First-principles data

We ran r²SCAN+rVV10 on silver iron selenide (AgFeSe2) in No. 26 and found that its volume is 24 Å³ per atom.

We ran HSE06 on Y2Sr2P3H in No. 166 and found that its volume is 24 Å³ per atom.

When cesium cadmium germanide (Cs2CdGe4) in No. 44 is calculated with r²SCAN+rVV10, the volume is 39 Å³ per atom.

Experiment gives CsPbI3 (Pnma) a volume of 44.39 Å³/atom (293 K, diffraction). When CsPbI3 in P63/mmc is calculated with r²SCAN+rVV10, the volume is 47 Å³ per atom.

We ran r2SCAN on intermetallic Ag7Sn in No. 187 and found that its volume is 18 Å³ per atom.

We ran r2SCAN on ThTiO4 in I41/a and found that its volume is 13 Å³ per atom.

When TiTcB4 in Immm is calculated with r2SCAN, the volume is 8 Å³ per atom.

When cobalt scandium oxide (Co3ScO6) in No. 12 is calculated with r2SCAN, the volume is 10 Å³ per atom.

As measured, NaScO2 (R-3m) has a volume of 11.77 Å³/atom (diffraction). When sodium scandium oxide (NaScO2) in No. 227 is calculated with r²SCAN+rVV10, the volume is 11 Å³ per atom.

When intermetallic Os3Sn7 in No. 229 is calculated with r2SCAN, the volume is 21 Å³ per atom.

When ZnInGaSe4 in R3m is calculated with r2SCAN, the volume is 25 Å³ per atom.

We ran r2SCAN on sodium lithium palladium telluride (NaLiPdTe2) in No. 36 and found that its volume is 25 Å³ per atom.